GGA-PBE predicts that KAgSnF6 (F-43m) has an arithmetic mean of the Voigt and Reuss shear moduli of 8.07 GPa, a Hill Young's modulus EH of 22.49 GPa, a C11 of 56.95 GPa, a C12 of 24.37 GPa and a C44 of 4.83 GPa.
Measurements on WS2 (P63/mmc) find a Young's modulus of 302.4 GPa (monolayer). GFN1-xTB (tight binding) gives rhombohedral tungsten disulfide (remark: doubtful: it relaxed to a cell whose proportions differ from the given one's by over 8%) an arithmetic mean of the Voigt and Reuss shear moduli of 38.57 GPa, a Hill Young's modulus EH of 95.88 GPa, a C11 of 207.3 GPa, a C12 of 39.99 GPa and a C13 of 15.36 GPa.
As measured, Ni3Ga (Pm-3m) has a C11 of 191.1 GPa (rectangular parallelepiped resonance), a C12 of 123.2 GPa (rectangular parallelepiped resonance) and a C44 of 107.5 GPa (rectangular parallelepiped resonance). MACE-MPA-0 (machine-learned potential) predicts that Ni3Ga (Pm-3m) has an arithmetic mean of the Voigt and Reuss shear moduli of 72.85 GPa, a Hill Young's modulus EH of 190.7 GPa, a C11 of 218.9 GPa, a C12 of 140.5 GPa and a C44 of 110.2 GPa.
EAM (force field) predicts that tetragonal PtPdCo (I4mm, no. 107) has an arithmetic mean of the Voigt and Reuss shear moduli of 69.51 GPa, a Hill Young's modulus EH of 190.0 GPa, a C11 of 352.2 GPa, a C12 of 164.2 GPa, a C13 of 208.9 GPa and a C33 of 276.3 GPa.
GGA-PBEsol gives rocksalt indium nitride (constrained to the HfN lattice) an arithmetic mean of the Voigt and Reuss shear moduli of 140.8 GPa, a Hill Young's modulus EH of 362.8 GPa, a C11 of 482.2 GPa, a C12 of 187.8 GPa and a C44 of 136.7 GPa.
GGA-PBE gives orthorhombic AlInPAs (Pmm2, no. 25) (constrained to the InAlPSb lattice) an arithmetic mean of the Voigt and Reuss shear moduli of 31.69 GPa, a Hill Young's modulus EH of 73.58 GPa, a Voigt-Reuss-Hill Poisson ratio ν_VRH of 0.161, a polycrystalline longitudinal elastic wave velocity vl of 4.606 km s⁻¹ and an aggregate shear-wave velocity VS of 2.928 km s⁻¹.
PET-OMat-S (machine-learned potential) gives monoclinic Al6NbTa (C2/m, no. 12) an arithmetic mean of the Voigt and Reuss shear moduli of 91.73 GPa and a Hill Young's modulus EH of 221.4 GPa.
PET-OMAD-S+D3(BJ) (machine-learned potential) gives monoclinic AsSbSeTe2 (P21/m, no. 11) an arithmetic mean of the Voigt and Reuss shear moduli of 21.85 GPa, a Hill Young's modulus EH of 57.46 GPa, a Voigt-Reuss-Hill Poisson ratio ν_VRH of 0.315, a polycrystalline longitudinal elastic wave velocity vl of 3.453 km s⁻¹, an aggregate shear-wave velocity VS of 1.796 km s⁻¹ and a Debye temperature from elastic constants of 201.9 K.
PET-OMat-S (machine-learned potential) predicts that trigonal MnCo7Fe2 (P3m1, no. 156) has an arithmetic mean of the Voigt and Reuss shear moduli of 80.99 GPa, a Hill Young's modulus EH of 181.0 GPa, a C11 of 226.9 GPa, a C12 of 69.31 GPa, a C13 of -8.66 GPa and a C33 of 175.7 GPa.
LDA predicts that NaCl-type strontium selenide has an arithmetic mean of the Voigt and Reuss shear moduli of 31.24 GPa, a Hill Young's modulus EH of 77.55 GPa, a C11 of 118.9 GPa, a C12 of 15.47 GPa and a C44 of 22.01 GPa.
SevenNet-0 (machine-learned potential) gives tetragonal Nb2SrBaO6 (P4/mmm, no. 123) an arithmetic mean of the Voigt and Reuss shear moduli of 69.53 GPa, a Hill Young's modulus EH of 183.4 GPa, a C11 of 302.8 GPa, a C12 of 102.9 GPa, a C13 of 101.6 GPa and a C33 of 301.4 GPa.
PET-OMat-S (machine-learned potential) gives tetragonal NiPtMn6N2 (P4/mmm, no. 123) an arithmetic mean of the Voigt and Reuss shear moduli of 55.76 GPa, a Hill Young's modulus EH of 135.9 GPa, a C11 of 169.3 GPa, a C12 of 71.73 GPa, a C13 of 29.64 GPa and a C33 of 136.7 GPa.